PBEsol predicts that tetragonal AgCuAl$_2$S$_4$ (I-42m) has an electron effective mass of 0.21 electron masses.
PET-OMat-S (machine-learned potential) gives orthorhombic TaW$_3$Mo$_4$ (Pmmm) a bulk modulus of 263 GPa.
r²SCAN predicts that cubic Cu$_3$SbS$_4$ (P-43m) has a volume of 19.4 Å³ per atom. As measured, Cu3SbS4 (I-42m) has a volume of 19.49 Å³/atom (diffraction).
LDA gives tetragonal ordered SrS$_{0.25}$Se$_{0.75}$ (P4/mmm) a calculated band gap of 1.91 eV.
r2SCAN+SOC gives Ga7NAs6 (R3m) (on the lattice of Ga7NP6) a density of states within about 0.4 eV of the Fermi level of 0.036 states/eV per atom.
PBEsol gives tetragonal NaLi$_2$N (I-4m2) (remark: doubtful) a lowest optical phonon at the zone centre (negative if imaginary) of 171.4 cm⁻¹.
PBEsol predicts that tetragonal ordered CaS$_{0.5}$Se$_{0.5}$ (P4/mmm) has a volume of 23.8 Å³ per atom.
PBEsol gives Cs2RbAsF6 (Fm-3m) (+0.8% uniaxial strain along [110]) (remark: without LO-TO splitting) a highest zone-center phonon of 473 cm⁻¹.
r²SCAN predicts that rhombohedral CaAu$_2$Si (R-3m) (in the unit cell of CaCu$_2$Si) has a mean distance to the nearest neighbour of 2.588 Å and a mean distance from the Au site to its 6 nearest neighbours of 2.652 Å.
r²SCAN predicts that monoclinic ordered In$_{0.75}$Ga$_{0.25}$P$_{0.75}$As$_{0.25}$ (Pm) (-2.25% (001) biaxial strain) has a volume of 24.2 Å³ per atom.
LDA (VWN) predicts that tetragonal MnCo$_3$Ga$_4$ (P4/mmm) (+3% strain applied along the [001] axis) has a calculated band gap of 0.00 eV.
MACE-MPA-0 (machine-learned potential) gives triclinic CuMg$_2$As$_2$O$_8$ (P-1) a lowest optical phonon at the zone centre (negative if imaginary) of 108.9 cm⁻¹.
PBEsol predicts that monoclinic SnSi$_2$Ge$_3$ (Cm) (+2% biaxial strain in (001), no Poisson relaxation) (remark: doubtful: the gap is so narrow that the bands may be crossed or inverted) has a calculated band gap of 0.03 eV.
PET-MAD-S 1.6 (machine-learned potential) predicts that rhombohedral scandium(III) telluride (Sc$_2$Te$_3$) (R-3c) has an elastic constant C44 of 30.76 GPa, a Poisson's ratio (Hill average) of 0.285, a longitudinal speed of sound in a polycrystal of 4.052 km/s, a transverse speed of sound in a polycrystal of 2.222 km/s and an elastic Debye temperature of 235.6 K.
PBEsol gives tetragonal SrAgGaGe$_2$ (I-4m2) a density of states within about 0.2 eV of the Fermi level of 0.287 states/eV per atom, a Drude plasma energy (mean over directions) of 3.298 eV, a Drude plasma energy (in the basal plane) of 3.292 eV, a Drude plasma energy (along c) of 3.311 eV, a resistivity times mean free path, ρλ (mean over directions) of 30.35 10⁻¹⁶ Ω m² and a resistivity times mean free path, ρλ (in the basal plane) of 30.98 10⁻¹⁶ Ω m².
HSE06 predicts that tetragonal BaSrCa$_2$Sb$_2$O (I4mm) (-1.2% (001) biaxial strain) has a lattice constant a of 4.779 Å, a lattice constant c of 17.64 Å, a density of 4.654 g/cm³, a mean distance to the nearest neighbour of 2.804 Å, a shortest distance from Ca to its first shell of neighbours of 2.395 Å and a longest distance from Ca to its first shell of neighbours of 2.395 Å.
WC predicts that orthorhombic Al$_5$Ge (Cmmm) (remark: doubtful: it includes the strain energy of another functional's geometry) has a formation energy of 0.05 eV per atom.
r2SCAN+SOC gives Ag5Sn (C2) (-3% biaxial strain in the (100) plane) a density of states within about 0.2 eV of the Fermi level of 0.259 states/eV per atom.
PBEsol gives CdMgSSe (Pmn21) a static dielectric constant of 8.3.
PBEsol+D3(BJ) predicts that bcc sulfur hexafluoride (Im-3m) (under an applied pressure of 8 GPa) (remark: without LO-TO splitting) has a highest zone-center phonon of 898 cm⁻¹.
r2SCAN+SOC gives tetragonal BaHfN$_2$ (P4/nmm) a volume of 17.9 Å³ per atom.
HSE06 gives orthorhombic PbCd$_4$Se$_5$ (Imm2) (+3.6% [100]/[010] shear strain) a calculated band gap of 1.90 eV.
SCAN+rVV10 predicts that monoclinic ordered Mg$_{0.4}$Cd$_{0.4}$Hg$_{0.2}$Se$_{0.2}$Te$_{0.8}$ (Cm) has a volume of 32.6 Å³ per atom.
r²SCAN gives L12 CrNi$_3$ (Pm-3m) a density of states within about 0.2 eV of the Fermi level of 1.072 states/eV per atom, a mean Fermi velocity of 2.253 10⁵ m/s, a spin polarisation near the Fermi level of 77.55 % and a largest spin moment on one atom of 2.682 μB.